When Zn4Au3Rh2 (P-3m1, no. 164) is calculated with PBEsol, the electronic density of states near the Fermi level (within about 0.2 eV) is 0.251 states/eV per atom, the modulus of rigidity (Hill average) is 52.86 GPa, the aggregate Young's modulus Y (VRH) is 143.7 GPa, the c11 is 272.9 GPa, the c12 is 141.3 GPa and the c13 is 118.3 GPa.

We ran WC on Pt5Rh3 (I4/mmm, no. 139) (remark: doubtful: it includes the strain energy of another functional's geometry) and found that its formation energy from the elements is -0.01 eV atom⁻¹.

We ran HISS on an In atom occupying a Mn lattice site in MnLaCsCl6 (P312, no. 149) (sublattice concentration 1/6) and found that its calculated gap between the highest occupied and lowest unoccupied levels is 1.434 eV, its total magnetization of the cell is 26 μ_B and its maximum local spin moment is 4.663 μ_B.

We ran r2SCAN on BiSnCuTe3 (P2_1/m, no. 11) and found that its cell volume per atom is 32.0 Å³/atom.

We ran HISS on a Zn atom occupying a Si lattice site in sillimanite (Al2SiO5) (Pnma, no. 62) (sublattice concentration 1/4) and found that its calculated maximum gap around the Fermi energy is 4.178 eV, its calculated gap between the highest occupied and lowest unoccupied levels is 0.537 eV, its total magnetization of the cell is 2 μ_B and its maximum local spin moment is 0.818 μ_B. In the lab, undoped Al2SiO5 (Pnma) shows a band gap of 9.1 eV (single crystal, XPS valence edge plus core-level electron energy loss onset).

We ran r2SCAN on a F atom occupying an O lattice site (2-fold site) in Ga2CaAs2O7 (R32, no. 155) (sublattice concentration 1/21) and found that its calculated maximum gap around the Fermi energy is 3.577 eV and its calculated gap between the highest occupied and lowest unoccupied levels is 0.183 eV.

We ran SevenNet-l3i5 (machine-learned potential) on CoZr2Si(010) (Pmc2_1, no. 26) (slab thickness = 10.6 Å) and found that its surface energy γ is 1.81 J m-2.

When a neutral Cs vacancy in CsBiNb2O7 (Pmc21) (44-atom cell) is calculated with r²SCAN+D3(BJ), the total magnetization of the cell is 1 μ_B and the maximum local spin moment is 0.180 μ_B.